Computed values

rock-salt GaAs (Fm-3m) was studied in r2SCAN, where its V/N equals 18.9 Å3/atom. In experiments on GaAs (F-43m), the volume is 22.59 Å³/atom (diffraction).
Nb5TiN6 (R32) was studied in r2SCAN, where its V/N equals 10.5 Å3/atom.
Within r2SCAN, ordered Si0.5Ge2.5N4 (Cc) is found to have a V/N of 12.0 Å3/atom.
Within PET-OMAD-S (machine-learned potential), BP (P63/mmc) is found to have a V/N of 10.1 Å3/atom. In the lab, BP (F-43m) shows a volume of 11.77 Å³/atom (diffraction).
Within GFN1-xTB (tight binding), Ag7Li (Fm-3m) is found to have a V/N of 18.4 Å3/atom.
Ni3Fe2Mn (Pmmm) (biaxial ε∥ = -2.4%, (100) plane) was studied in PBEsol, where its V/N equals 10.4 Å3/atom.
mu-Co7Mo6 (biaxial ε∥ = +0.8%, (0001) plane) was studied in SevenNet-l3i5 (machine-learned potential), where its V/N equals 12.9 Å3/atom. As measured, unstrained Co7Mo6 (R-3m) has a volume of 12.90 Å³/atom (diffraction).
WHfO4 (P4/mmm) was studied in PBE+rVV10L, where its V/N equals 10.4 Å3/atom.